Calculated properties

PET-OMat-S (machine-learned potential) run on Ge3Sn (space group Cm, no. 8) finished: Voigt–Reuss–Hill shear modulus = 32.90 GPa, E_VRH = 80.67 GPa, Hill-averaged Poisson ratio = 0.226, empirical-model Hv = 4.967 GPa, longitudinal wave velocity of the polycrystalline aggregate = 4.235 km/s, aggregate shear-wave velocity VS = 2.519 km/s
DFT-PBE run on TaPtS2Se2 (space group P-3m1, no. 164), on the lattice of VPtS2Se2 finished: electronic density of states near the Fermi level (within about 0.2 eV) = 0.346 states/eV per atom
DFT-PBEsol run on ZrTiCo2P2 (space group P-4m2) finished: lowest q = 0 optical phonon frequency ν_opt (minus sign if imaginary) = 166.8 cm^-1, average ε∞ = 18.07, mean long-wavelength refractive index = 4.251
DFT-PBEsol run on PdSi (space group Pmmn) finished: crystal density = 7.997 g/cc, ⟨dNN⟩ = 2.461 angstrom, unit-cell parameter a = 3.317 angstrom, b-axis length = 3.365 angstrom, unit cell dimension c = 5.003 angstrom, average Pd-site bond length (10 nearest neighbors) = 2.664 angstrom [expt.: PdSi (MnP type, Pnma): density 7.76 g/cm³]
rev-vdW-DF2 run on WMoTe4 (space group C2/m, no. 12), +1.5% uniaxial strain along [010], other dimensions held (remark: doubtful) finished: electron effective mass = 0.50 m_e
DFT-PBE run on Pb2Zr2N3F3 (space group Pmmm, no. 47) finished: volume = 15.4 A^3/atom
revPBE run on RuCoNi2Si8 (space group Cmmm, no. 65) finished: electronic density of states near the Fermi level (within about 0.4 eV) = 0.282 states/eV per atom
DFT-PBEsol run on GaBP2 (space group P3m1, no. 156), -1.6% biaxial strain in the (0001) plane finished: strain energy = 6.788 meV per atom, average in-plane stress (tensile positive) = -4.422 GPa
HSE06@PBE run on SnPBr (space group P3m1, no. 156), at 0.5 GPa finished: calculated E_gap = 1.18 eV
DFT-PBEsol run on ZnGeN2 (space group P2_1/c, no. 14) finished: volume = 12.0 A^3/atom [expt.: ZnGeN2 (Pna21): volume 11.40 Å³/atom (diffraction)]
DFT-PBE run on NiCo5Pd2 (space group P3m1, no. 156), -3% biaxial strain in the (0001) plane finished: magnetic moment = 1.14 μB/atom
DFT-PBEsol run on ZrP2S6 (space group Fdd2, no. 43) finished: volume = 27.5 A^3/atom
DFT (r2SCAN) run on cubic InP (space group F-43m, no. 216) finished: calculated E_gap = 1.02 eV [expt.: band gap 1.35 eV (cubic (-43m))]
DFT-PBEsol run on Al5Co2MnPtIr (space group Pm) finished: magnetic moment = 0.06 μB/atom
DFT-PBEsol run on cubic perovskite BaRuO3 (space group Pm-3m), +1.5% shear strain between [110] and [001] finished: electronic density of states near the Fermi level (within about 0.2 eV) = 0.677 states/eV per atom, spin polarisation of the electronic states near the Fermi level = 3.70 %, maximum spin magnetic moment on a single atom = 0.648 μ_B, strain energy = 0.821 meV per atom, shear stress τ = 1.389 GPa
MACE-MPA-0 (machine-learned potential) run on GaAlB2N4 (space group P3m1, no. 156), -1.5% biaxial strain in the (0001) plane finished: strain energy = 6.508 meV per atom, average in-plane stress (tensile positive) = -8.499 GPa
MACE-MPA-0 (machine-learned potential) run on LuGaSb (space group Imma, no. 74) (remark: doubtful: it relaxed to a cell whose proportions differ from the given one's by over 8%) finished: Voigt–Reuss–Hill shear modulus = 17.25 GPa, E_VRH = 45.88 GPa
TPSS run on Cs2AgSbCl6 double perovskite (space group Fm-3m, no. 225), +5.4% shear strain between [110] and [001] (remark: doubtful) finished: harmonic mean of the directional hole effective masses = 0.432 m_e
rigid-ion Morse (force field) run on Li2O (space group Fm-3m, no. 225), +2% biaxial strain in the (111) plane finished: strain energy = 4.578 meV per atom, average in-plane stress (tensile positive) = 4.304 GPa
RPBE run on MgO2 (space group P4_2/mnm, no. 136) finished: formation energy = -0.75 eV atom⁻¹ [expt.: MgO2 (Pa-3): formation enthalpy -148.9 kcal/mol (298 K)]
PBE+D3 run on Ga5PSb4 (space group P4/mmm, no. 123) (remark: doubtful: it includes the strain energy of another functional's geometry) finished: formation energy = 0.16 eV atom⁻¹
PW91 run on SrHfTa2O8 (space group Cm, no. 8), +1.5% biaxial strain in the (001) plane finished: calculated lowest direct band-gap energy E_dir = 3.464 eV
DFT-PBE run on Ba2MnFeO6 (space group P4/mmm, no. 123) finished: volume = 12.5 A^3/atom
DFT-PBEsol run on TaS2, atomically thin sheet, -0.8% biaxial strain in its plane (remark: without LO-TO splitting) finished: top zone-centre optical mode = 395 cm^-1